Simulation summary

According to r2SCAN+rVV10 shifted to the HSE06 gap, ZnCaSrSbAs (space group Cmc21) has a n_a(589 nm) of 3.76, a n_b(589 nm) of 3.82 and a refractive index at 589 nm for light polarized along c of 3.53.

According to r²SCAN, ZrTi2AgN (space group P4/mmm) has a ρλ along the worst axis of 31.9 ×10⁻¹⁶ Ω m².

At the r2SCAN+rVV10 level, AgLa3SiTe7 (space group P63) shows an electron mass m* in the basal (ab) plane of 0.71 m0 and a m_e*[001] of 0.45 m0.

At the r²SCAN level, La2Mg4RhAg (space group Amm2) shows a theoretical band-gap energy of 0.00 eV.

According to r2SCAN+U, MnGaMoO6 (space group P42nm) has a hole effective mass in the ab plane of 4.6 m0 and an effective mass of holes in the c direction of 0.62 m0.

According to r²SCAN, Al3MoTi2 (space group Cmmm) has a m(Ti) of 0.20 Bohr magnetons and a m(Mo) of -0.19 Bohr magnetons.

According to r2SCAN+rVV10, PuNpK2S4 (space group P2/m) has a hole effective mass along b of 0.36 m0, a hole band mass in a direction inclined at 5° to [100] of 4.3 m0 and an effective mass of holes at 5° to the ab-plane normal of 35 m0.

At the r2SCAN+rVV10 shifted to the HSE06 gap level, Cs2RuCl6 (space group Fm-3m) shows a n_∞ of 1.94, an ε_inf of 3.76, a RI at 589 nm of 1.79, an E_onset (direct absorption, α = 1/μm) of 1.90 eV, a theoretical energy difference ΔE (absorption onset minus band gap) of 0.16 eV and an E_onset (direct absorption, α = 10/μm) of 1.96 eV.

According to r2SCAN+rVV10 shifted to the HSE06 gap, BaSrPBr (space group R3m) has a n_∞ of 2.29, an ε_inf of 5.24, a RI at 589 nm of 2.70, a birefringence in the long-wavelength limit of 0.024, a Δn(589 nm) of 0.211 and an E_onset (direct absorption, α = 1/μm) of 2.12 eV.

At the r²SCAN level, Au3Ca (space group P63/mmc) shows a ρλ along the worst axis of 13.3 ×10⁻¹⁶ Ω m².

At the r2SCAN+rVV10 level, Cs5Au2OI (space group Immm) shows an average Bader volume of Cs of 38.5 Å^3, an average Bader volume of Au of 49.9 Å^3, an average Bader volume of O of 18.2 Å^3 and an average Bader volume of I of 62.1 Å^3.

At the r²SCAN level, WTiB (space group Cmcm) shows an average QTAIM charge of Ti of 1.45 e, an average QTAIM charge of W of -0.33 e and an average QTAIM charge of B of -1.12 e.

At the r²SCAN level, RhRuSrB2 (space group I-4m2) shows an average imaginary part of the interband relative permittivity (800–2500 nm) of 3.3.

According to r²SCAN, VNaIO6 (space group P312) has an E_form of -1.40 eV per atom.

At the r2SCAN+rVV10 level, RbGeTaSe5 (space group P-1) shows an occupation n_4p per Rb atom of 6.0, a DOS-weighted average of E − E_VBM over occupied Rb 4p states of -10.57 eV, an occupation n_4s per Ge atom of 1.3, a DOS-weighted average of E − E_VBM over occupied Ge 4s states of -9.26 eV, an occupation n_4p per Ge atom of 2.3 and an occupation n_5d per Ta atom of 3.6.

According to r²SCAN, Y6C3SeS2 (space group C2/m) has an average volume per atom of 19.4 Å³ per atom.

According to r2SCAN + SOC, C14H9BrO3S (space group P21) has a VB spin splitting of 0.00 meV and a conduction-band spin splitting of 0.00 meV.

At the r2SCAN+rVV10 level, CH5ClNO3PZn (space group P21/c) shows a B/G ratio of 2.39, a longitudinal wave speed c_L of 4.59 km s⁻¹, a transverse acoustic velocity of 2.38 km s⁻¹, an average acoustic velocity of 2.66 km s⁻¹, a θ_Debye of 358 K and a κ_L,min of 1.1 W m⁻¹ K⁻¹.

At the r²SCAN level, Cr2PdSrO8 (space group P-3) shows a magnitude of the Cr quadrupole coupling constant of 8.05 MHz and a highest Cr NQR frequency of 4.03 MHz.

According to r²SCAN, alpha-Mg2C3 has a modulus of rigidity (G) of 49.4 GPa, an elastic modulus (E) of 127 GPa, a ν of 0.28, a crystal density of 2.24 g/cm3, a bulk modulus of elasticity of 94.4 GPa and a universal anisotropy of 1.2. Measurements on it find a density of 2.21 g/cm³ (X-ray density). Measurements on Mg2C3 (C2/m) find a bulk modulus of 103 GPa (powder, X-ray diffraction in a diamond anvil cell).

At the r2SCAN+rVV10 level, In2Tl3Br6 (space group C2/m) shows an average QTAIM charge of Tl of 0.68 e, an average QTAIM charge of In of 0.88 e and an average QTAIM charge of Br of -0.64 e.

According to r²SCAN, BiAlP2O8 (space group C2/m) has a 11 component of the elastic stiffness tensor in Voigt notation of 158 GPa, a 12 component of the elastic stiffness tensor in Voigt notation of 72.3 GPa, a 13 component of the elastic stiffness tensor in Voigt notation of 50.5 GPa, a 22 component of the elastic stiffness tensor in Voigt notation of 280 GPa, a 23 component of the elastic stiffness tensor in Voigt notation of 81.8 GPa and a 33 component of the elastic stiffness tensor in Voigt notation of 197 GPa.

At the r²SCAN level, Ti6CO3N2 (space group C2/m) shows a 44 component of the elastic stiffness tensor in Voigt notation of 169 GPa, a 55 component of the elastic stiffness tensor in Voigt notation of 125 GPa, a 66 component of the elastic stiffness tensor in Voigt notation of 130 GPa, a 15 component of the elastic stiffness tensor in Voigt notation of 19.4 GPa, a 25 component of the elastic stiffness tensor in Voigt notation of -14.9 GPa and a 35 component of the elastic stiffness tensor in Voigt notation of -5.7 GPa.

According to r2SCAN+rVV10, GaSrAs (space group Pnma) has an ε″ (interband, 3 eV) of 16 and an ε″ (interband, 5 eV) of 8.3.

At the r2SCAN+rVV10 level, C4H4CdN10 (space group Pbcn) shows a m*_DOS (electrons) of 3.5 m0, an effective density of states at the conduction band edge at 300 K of 1.6e+20 cm^-3, a spacing of the two lowest CBs of 0.00 eV, an effective mass (holes) of 4.4 m0, a m_dh* of 4.6 m0 and an effective valence band density of states (300 K) of 2.4e+20 cm^-3.

At the r²SCAN level, CuPd4Mo (space group Pmmm) shows a volume-normalized absorption cross section of a small nanosphere in water (400–700 nm) of 9.1 μm²/μm³ and a volume-normalized absorption cross section of a small nanosphere in water (700–1350 nm) of 3.0 μm²/μm³.

At the r²SCAN level, AuZr2N (space group Cmcm) shows a hyperbolic spectral bandwidth Δ(ħω) of 0.00 eV and an average imaginary part of the interband relative permittivity (800–2500 nm) of 34.

At the r2SCAN shifted to the HSE06 gap level, Na2GeO3 (space group Cmc21) shows an E_onset (direct absorption, α = 1/μm) of 5.18 eV, a theoretical energy difference ΔE (absorption onset minus band gap) of 0.26 eV, an E_onset (direct absorption, α = 10/μm) of 5.91 eV, a coefficient of direct absorption for 589 nm light of 0.00 per μm and an ideal solar cell efficiency η (thickness L = 0.5 μm, direct absorption) of 0.0 %.

At the r²SCAN level, CuMgAs (space group P4/nmm) shows a m*_DOS (electrons) of 0.92 m0, an effective density of states at the conduction band edge at 300 K of 2.2e+19 cm^-3, a spacing of the two lowest CBs of 0.00 eV, an effective mass (holes) of 0.22 m0, a m_dh* of 0.89 m0 and an effective valence band density of states (300 K) of 2.1e+19 cm^-3.

According to r²SCAN, PtNi3Co3 (space group P63/m) has a ρλ along the worst axis of 12.2 ×10⁻¹⁶ Ω m² and a transport spin polarization of 79 %.

According to r²SCAN, PtNb3Ta4 (space group P4/mmm) has a modulus of rigidity (G) of 80.7 GPa, an elastic modulus (E) of 215 GPa, a ν of 0.33, a crystal density of 14.2 g/cm3, a bulk modulus of elasticity of 210 GPa and a universal anisotropy of 0.01.

At the r2SCAN+rVV10 level, Sn2SeS3 (space group P-1) shows a m*_e (∥ layers) of 0.34 m0, a m*_DOS (electrons) of 0.65 m0, an effective density of states at the conduction band edge at 300 K of 1.3e+19 cm^-3, a spacing of the two lowest CBs of 0.00 eV, an effective mass (holes) of 1.6 m0 and an in-plane effective mass of holes of 1.8 m0.